Calculated properties

When MnS6F2 (#12) is calculated with r2SCAN+rVV10, the total magnetic moment per atom is 0.56 Bohr magnetons per atom.
When Ca5Au4Mg (P4/mmm) is calculated with r2SCAN meta-GGA, the lattice parameter a is 3.649 Å, the c is 18.79 Å, the ρ_calc is 6.719 g/cm^3, the average nearest-neighbour interatomic distance is 3.145 Å, the shortest Au–neighbor distance in the first coordination shell is 3.084 Å and the distance from gold to the furthest atom in its first coordination sphere is 3.162 Å.
We ran r2SCAN meta-GGA on La4Ir3Ge (Pmm2) (at 3 GPa) and found that its distance from germanium to the furthest atom in its first coordination sphere is 2.589 Å and its (V − V_0)/V_0 is -3.175 %.
We ran WC on WTi2IrO8 (#35) and found that its D(E) averaged from about 0.4 eV below to about 0.4 eV above E_F is 0.243 states/eV per atom.
We ran r2SCAN meta-GGA on LuZrSbO6 (#149) and found that its volume is 13.0 Å³/atom.
In experiments on AgSbS2 (C2/c), the volume is 23.17 Å³/atom (diffraction). We ran GGA-PBEsol on silver antimony sulfide (#62) and found that its volume is 22.6 Å³/atom.
When W2CrSe4Te2 (#156) ((0001)-plane biaxial strain: +1.5%, cell clamped out of plane) is calculated with HSE06 hybrid DFT, the theoretical band gap is 1.08 eV.
When TiNb5Si3 (#146) is calculated with PET-OMat-S (machine-learned potential), the modulus of rigidity (Hill average) is 26.01 GPa, the E_VRH is 73.55 GPa, the elastic tensor component C11 is 183.8 GPa, the elastic tensor component C12 is 99.92 GPa, the elastic tensor component C13 is 124.3 GPa and the elastic tensor component C33 is 245.0 GPa.
We ran SevenNet-0 (machine-learned potential) on SrB2O3F2 (#157) and found that its volume is 10.4 Å³/atom.
We ran r2SCAN+D3(BJ) on PCl5 (P4/nmm) and found that its average electron effective mass is 0.58 mₑ.
When Cu2CdZrTe4 (#39) is calculated with PET-MAD-S 1.6 (machine-learned potential) (remark: doubtful: the cell is unstable against strain in DFT), the modulus of rigidity (Hill average) is 9.88 GPa, the E_VRH is 27.69 GPa, the Hill-averaged Poisson ratio is 0.401, the longitudinal wave speed c_L in a polycrystal is 3.220 km/s, the polycrystalline transverse sound velocity is 1.309 km/s and the θ_D from the mean sound velocity is 141.6 K.
We ran PET-MAD-S 1.6 (machine-learned potential) on As3Te2S2 (#12) and found that its formation energy per atom is 0.09 eV/atom.
When Ge2Sn3ZnO6 (#99) (pressurized to 0.5 GPa) is calculated with HSE06 hybrid DFT, the theoretical min. direct gap is 1.664 eV and the harmonic mean of the directional hole effective masses is 1.325 mₑ.
We ran MACE-MPA-0 (machine-learned potential) on K2MgCoH6 (#164) and found that its elastic tensor component C44 is 7.98 GPa, its Hill-averaged Poisson ratio is 0.268, its longitudinal wave speed c_L in a polycrystal is 4.825 km/s, its polycrystalline transverse sound velocity is 2.716 km/s and its θ_D from the mean sound velocity is 378.7 K.
When InB3SbAs3 (#1) is calculated with HSE06 hybrid DFT, the theoretical min. direct gap is 0.385 eV.
When CsH3Cd2S2O10 (#12) is calculated with SevenNet-0 (machine-learned potential) (remark: doubtful: it relaxed to a cell whose proportions differ from the given one's by over 8%), the bulk modulus K is 16 GPa.
When SrCdYTaO6 (#216) is calculated with GGA-PBEsol, the volume is 13.8 Å³/atom.
When In4Al3P5As2 (R3m) (at 2 GPa) is calculated with N12 (remark: doubtful: the result may owe much to the strain of another method's geometry), the theoretical band gap is 1.12 eV.
We ran MACE-MPA-0 (machine-learned potential) on Pt2Ni2GeSi (#99) and found that its elastic tensor component C44 is 3.41 GPa, its Hill-averaged Poisson ratio is 0.450, its longitudinal wave speed c_L in a polycrystal is 4.080 km/s, its polycrystalline transverse sound velocity is 1.230 km/s and its θ_D from the mean sound velocity is 175.7 K.
We ran PET-OMAD-S+D3(BJ) (machine-learned potential) on C8H6I4 (#2) (pressurized to 1.5 GPa) and found that its volume is 14.0 Å³/atom.
When ScNaSnS4 (#74) (in the unit cell of ScAgSnS4) is calculated with r2SCAN+D3(BJ)-ATM, the theoretical min. direct gap is 0.999 eV.
When RuCo3NiAg3 (#1) (P1 atomic arrangement with 47% mixed pairs) is calculated with GGA-PBEsol, the theoretical band gap is 0.00 eV.
We ran GGA-PBEsol on barium molybdate (#141) and found that its lowest optical-branch frequency at the BZ center (negative for an imaginary mode) is 65.21 1/cm, its orientationally averaged electronic relative permittivity ε_r,∞ is 3.206, its long-wavelength index of refraction (isotropic average) is 1.790 and its n_e − n_o is 0.133.
When Ta4RhFe3 (#123) is calculated with r2SCAN meta-GGA, the polycrystalline transverse sound velocity is 2.187 km/s and the θ_D from the mean sound velocity is 298.3 K.
When Ga4In3N7 (R3m) is calculated with HSE06 hybrid DFT, the volume is 10.7 Å³/atom.
We ran PET-OMAD-S (machine-learned potential) on PbGeAs2 (#122) (pressurized to 2 GPa) and found that its volume is 24.5 Å³/atom.
When Zr3Pd2Ni2Bi2P2 (Pm) is calculated with TASK, the D(E) averaged from about 0.4 eV below to about 0.4 eV above E_F is 0.342 states/eV per atom.
When ZrHf4Co (P4/mmm) (on the lattice of ZrTi4Co) is calculated with r2SCAN meta-GGA, the average nearest-neighbour interatomic distance is 2.771 Å and the ⟨d_NN⟩ (Hf site, 13-fold coordination) is 2.932 Å.
We ran r2SCAN meta-GGA on Ca2FePtO6 (#148) and found that its total magnetic moment per atom is 0.40 Bohr magnetons per atom.
When CeFe3B2 (#191) is calculated with WC, the total magnetic moment per atom is 0.00 Bohr magnetons per atom.
When Be2Mg3SSe4 (#119) is calculated with r2SCAN meta-GGA, the elastic tensor component C33 is 100.7 GPa, the elastic tensor component C44 is 27.57 GPa, the Hill-averaged Poisson ratio is 0.318, the longitudinal wave speed c_L in a polycrystal is 5.374 km/s, the polycrystalline transverse sound velocity is 2.776 km/s and the θ_D from the mean sound velocity is 332.2 K.
When RbNCO (R3m) (on the lattice of KNCO) is calculated with GGA-PBEsol (remark: without LO-TO splitting), the maximum zone-center phonon frequency (no LO-TO splitting) is 2226 1/cm.